First-principles data

As measured, unstrained Li3VO4 (Pmn21) has an optical gap of 3.87 eV (single crystal, UV-visible transmission edge). Li3VO4 (Pnma) (-3% uniaxial strain along [001]) was studied in r²SCAN, where its calculated lowest direct bandgap equals 4.307 eV.
W3MoS8 (Pmm2) (+1.6% biaxial strain in the (010) plane) was studied in PBE+D3(BJ), where its longest W–X distance (X = first-shell neighbor) equals 2.418 Å and its out-of-plane strain ε$_{⊥}$ for the (010) orientation equals -0.515 %.